ordered Cd0.5Hg0.5S0.25Te0.75 (P3m1, trigonal) by DFT (LDA) -> elastic constant C44 11.66 GPa, Poisson's ratio (Hill average) 0.369, longitudinal speed of sound in a polycrystal 3.103 km/s, transverse speed of sound in a polycrystal 1.413 km/s, elastic Debye temperature 150.4 K
Mg2LaNbO6 (R3) by hybrid DFT (HSE06) -> calculated band gap 5.19 eV
Sc3Cu2Zn (P4/mmm), +1% uniaxial strain along [110] by DFT-PBEsol (remark: without LO-TO splitting) -> highest zone-center phonon 238 cm-1
BaHfN2 (P4/nmm, tetragonal) by TPSS -> volume 18.0 Å³/atom
vacancy-ordered double perovskite Cs2ZrBr6 (Fm-3m) by GW (G0W0@r2SCAN) -> calculated smallest direct gap 5.209 eV [measured: Cs2ZrBr6 (Fm-3m): optical gap 3.76 eV (nanostructure, UV-visible absorption onset)]
ZrTi2Ni3Si3 (P3m1, trigonal), under biaxial strain of +1.5% in the (0001) plane by DFT (r2SCAN) (remark: doubtful) -> static dielectric constant 25.8
Ti2CrFe (Fm-3m, cubic) by MACE-MPA-0 (machine-learned potential) (remark: without LO-TO splitting) -> highest zone-center phonon 250 cm-1
macedonite (PbTiO3) by hybrid DFT (HSE06) -> calculated band gap 3.06 eV
Pb2SrS3 (P-3m1, trigonal) by DFT-PBEsol -> shear modulus (Hill average) 32.09 GPa, Young's modulus (Hill average) 81.29 GPa, elastic constant C11 97.67 GPa, elastic constant C12 30.76 GPa, elastic constant C13 44.75 GPa
ordered KNa0.5Li0.5ZnTe2 (C222, orthorhombic) by DFT (LDA) (remark: doubtful: it includes the strain energy of another functional's geometry) -> energy of mixing from KLiZnTe2 and KNaZnTe2 in the I-4m2 structure -1.119 meV/atom
Ba2V3O9 (P2_1, monoclinic) by PET-OMat-S (machine-learned potential) -> lowest optical phonon at the zone centre (negative if imaginary) 55.03 cm⁻¹
Cu2FeSiS4 (I-42m, tetragonal) by HISS (remark: not the ground state) -> hole mass (harmonic mean over directions) 0.574 m_e, largest spin moment on one atom 3.599 μB [measured: Cu2FeSiS4 (Pmn21): ordered moment 2.9 μB (for Fe, give or take 0.1, at 2 K, by neutron diffraction, on a powder)]
ordered AlP0.8Sb0.2 (I-4m2, tetragonal) by HISS -> calculated band gap 1.54 eV
HfZr3C (Pm-3m, cubic) by SCAN -> formation energy -0.31 eV/atom
NdRh2Pt3 (Cmmm, orthorhombic) by hybrid DFT (HSE06) (remark: doubtful) -> density of states within about 0.4 eV of the Fermi level 0.521 states/eV per atom
Mg2Zn3CdSe4Te2 (P1, triclinic) by GW (G0W0@PBEsol) -> calculated band gap 2.36 eV